{"compound": "GaIn2NSb2", "space_group": "#156", "method": "r²SCAN+SOC", "volume [Å³ per atom]": 26}
{"compound": "Cs2SnSrTe4", "space_group": "#121", "method": "DFT (PBEsol)", "remark": "doubtful", "static dielectric constant": 10}
{"compound": "SbSe3Tl3", "space_group": "#160", "method": "DFT (PBEsol)", "bulk modulus [GPa]": 23}
{"compound": "magnesite (magnesium carbonate)", "space_group": "#167", "system": "(0001) plane strained biaxially by -0.75%", "method": "DFT (PBEsol)", "remark": "without LO-TO splitting", "highest zone-center phonon frequency [cm⁻¹]": 1455, "lab value": "unstrained MgCO3 (R-3c): highest zone-centre phonon = 1446 cm⁻¹ (single crystal, Raman)"}
{"compound": "Hg2SSe", "space_group": "P63mc", "method": "Stillinger-Weber (force field)", "elastic constant C44 [GPa]": 19.19, "Poisson's ratio (Hill average)": 0.340, "longitudinal speed of sound in a polycrystal [km/s]": 3.314, "transverse speed of sound in a polycrystal [km/s]": 1.631, "elastic Debye temperature [K]": 182.8}
{"compound": "Cd3STe2", "space_group": "Imm2", "method": "PBEsol+D4+SOC", "volume [Å³ per atom]": 30}
{"compound": "AlAsGaIn2P3", "space_group": "#8", "method": "DFT (PBEsol)", "calculated band gap [eV]": 0.9}
{"compound": "MgNa2SnS4", "space_group": "I-4", "method": "vdW-DF3-opt2", "remark": "doubtful: it relaxed to a cell whose proportions differ from the given one's by over 8%", "volume [Å³ per atom]": 25}
{"compound": "Hf2OZr2", "space_group": "#164", "method": "HSE12s", "remark": "doubtful: the cell is unstable against strain in DFT", "shear modulus (Hill average) [GPa]": 69.62, "Young's modulus (Hill average) [GPa]": 177.9, "elastic constant C11 [GPa]": 219.4, "elastic constant C12 [GPa]": 95.58, "elastic constant C13 [GPa]": 80.52, "elastic constant C33 [GPa]": 248.9}
{"compound": "N3WY", "space_group": "#161", "system": "at 2.5 GPa", "method": "DFT-LDA", "mean electronic relative permittivity": 12.79, "long-wavelength refractive index (mean over directions)": 3.576}
{"compound": "O6PbRu2", "space_group": "#162", "method": "r2SCAN meta-GGA", "density [g/cm³]": 7.003, "mean distance to the nearest neighbour [Å]": 1.995, "lattice constant a [Å]": 5.267, "lattice constant c [Å]": 4.988, "mean distance from the Ru site to its 6 nearest neighbours [Å]": 1.932}
{"compound": "Sr2ZnCdO2Te2", "space_group": "Cm", "method": "HSE06 hybrid DFT", "mean distance from Zn to its 2 nearest neighbours [Å]": 1.944, "mean distance from Cd to its 2 nearest neighbours [Å]": 2.197}
{"compound": "GeHf2", "space_group": "#140", "method": "rev-vdW-DF2", "lowest optical phonon at the zone centre (negative if imaginary) [cm⁻¹]": 89.90}
{"compound": "LaAl3", "space_group": "Pm-3m", "method": "r2SCAN meta-GGA", "resistivity at 300 K [μΩ cm]": 19}
{"compound": "Hf2InNb2", "space_group": "#139", "method": "PET-OMat-S (machine-learned potential)", "formation energy [eV per atom]": -0.1}
{"compound": "CuAlBr4 (copper(I) tetrabromoaluminate)", "space_group": "#82", "method": "RPA@r²SCAN", "remark": "doubtful: it includes the strain energy of another functional's geometry", "formation energy [eV per atom]": -1.2}
{"compound": "Ba2GaTe4", "space_group": "#11", "method": "HSE06 hybrid DFT", "calculated band gap [eV]": 0.0}
{"compound": "AgAl2LiSe4", "space_group": "#82", "method": "HSE06 hybrid DFT", "calculated band gap [eV]": 3.1}
{"compound": "AlBa2Zn", "space_group": "#123", "method": "DFT (PBEsol)", "calculated band gap [eV]": 0.0}
{"compound": "CsRbHOCl", "space_group": "P1", "system": "+1.5% biaxial strain in the (001) plane", "method": "r2SCAN meta-GGA", "energy relative to the unstrained cell [meV/atom]": 1.359, "mean in-plane stress, positive in tension [GPa]": 0.520}
{"compound": "CaCu2O4Si", "space_group": "#121", "method": "PBEsol+U+D4", "remark": "doubtful: it relaxed to a cell whose proportions differ from the given one's by over 8%", "lowest optical phonon at the zone centre (negative if imaginary) [cm⁻¹]": 89.35}
{"compound": "AuY4Zn", "space_group": "#123", "method": "MACE-MPA-0 (machine-learned potential)", "elastic constant C44 [GPa]": 31.35, "Poisson's ratio (Hill average)": 0.292, "longitudinal speed of sound in a polycrystal [km/s]": 3.684, "transverse speed of sound in a polycrystal [km/s]": 1.995, "elastic Debye temperature [K]": 221.2}
{"compound": "H4PdSr", "space_group": "#71", "system": "+1.5% [001]/[100] shear strain", "method": "HSEsol", "calculated band gap [eV]": 2.1}
{"compound": "MgAg2Al2", "space_group": "C2/m", "method": "HSE06 hybrid DFT", "lowest optical phonon at the zone centre (negative if imaginary) [cm⁻¹]": 66.95}
{"compound": "S3SiTl", "space_group": "#162", "system": "(0001) plane strained biaxially by +1.5%", "method": "r²SCAN+D3(BJ)", "volume [Å³ per atom]": 23}
{"compound": "KAsF6 (potassium hexafluoroarsenate)", "space_group": "#148", "method": "r2SCAN meta-GGA", "lattice constant a [Å]": 7.310, "lattice constant c [Å]": 7.170, "density [g/cm³]": 3.423, "mean distance to the nearest neighbour [Å]": 1.881, "shortest distance from F to its first shell of neighbours [Å]": 1.741, "longest distance from F to its first shell of neighbours [Å]": 1.741, "lab value": "a = 7.39 Å (single crystal, single-crystal XRD)"}
{"compound": "Hg3Mg3S4Te2", "space_group": "#156", "method": "r²SCAN+SOC", "formation energy [eV per atom]": -0.7}
{"compound": "Ta3V", "space_group": "P2/m", "method": "r2SCAN meta-GGA", "volume [Å³ per atom]": 17}
{"compound": "LaPdIn2", "space_group": "Fm-3m", "method": "DFT (PBEsol)", "bulk modulus [GPa]": 79}
{"compound": "HgSTe3Zn3", "space_group": "#160", "method": "DFT (PBEsol)", "elastic constant C44 [GPa]": 18.41, "Poisson's ratio (Hill average)": 0.325, "longitudinal speed of sound in a polycrystal [km/s]": 3.533, "transverse speed of sound in a polycrystal [km/s]": 1.798, "elastic Debye temperature [K]": 199.5}
{"compound": "AgTi4", "space_group": "#139", "method": "DFT (PBEsol)", "lowest optical phonon at the zone centre (negative if imaginary) [cm⁻¹]": 97.58, "resistivity from phonons at 300 K (in the basal plane) [μΩ cm]": 83.50, "resistivity from phonons at 300 K (along c) [μΩ cm]": 92.77, "electron-phonon coupling constant λ": 1.051, "electrons' mean free path at 300 K [nm]": 1.882}
{"compound": "CFe2Si2Y2", "space_group": "#12", "method": "r2SCAN meta-GGA", "remark": "without LO-TO splitting", "highest zone-center phonon frequency [cm⁻¹]": 860}